- SrLaPt2Zn2 in P-3m1, no. 164: BLYP volume 24.7 Å³ per atom
- Hg4S3Se in I4/mmm: vdW-DF-C09 volume 20.7 Å³ per atom
- LaYO3 in P6_3/mmc, no. 194: SevenNet-0+D3(BJ) (machine-learned potential) volume 16.7 Å³ per atom
- YInGe2O7 in C2, no. 5, (001) plane strained biaxially by -2%: r²SCAN+rVV10+SOC volume 13.0 Å³ per atom
- Ta2IrCo3 in R-3m, no. 166: PBEsol volume 13.1 Å³ per atom
- AgIn4AlSe8 in P-42m, no. 111: PBEsol volume 27.3 Å³ per atom
- SbRh3 in Pm-3m, no. 221, (001) plane strained biaxially by +1.2%: HSE06 volume 15.1 Å³ per atom
- ScSbO4 in I4_1/a, no. 88: PBEsol volume 11.0 Å³ per atom
- alpha-GeTe in R3m: r2SCAN volume 27.9 Å³ per atom; vs expt.: GeTe (Fm-3m): volume 27.27 Å³/atom (diffraction)
- CaNiAlSi2 in I-4m2, no. 119: HSE06 volume 16.4 Å³ per atom
- AlBNP in P3m1, no. 156, under 10 GPa: vdW-DF-cx volume 11.0 Å³ per atom
- AgAlSe2 in P-4m2: PET-MAD-S 1.6 (machine-learned potential) volume 24.5 Å³ per atom; vs expt.: AgAlSe2 (I-42d): volume 23.83 Å³/atom (diffraction)
- CdZn3W4O16 in P2, no. 3, (100) plane strained biaxially by +1%: r2SCAN volume 11.5 Å³ per atom
- Mg6ZrSn in Amm2: GAM volume 22.0 Å³ per atom
- HfS in I41md, -3% biaxial strain in the (001) plane: AM05 volume 16.0 Å³ per atom
- HfRh2Zn in Immm, no. 71: HSE12 volume 15.1 Å³ per atom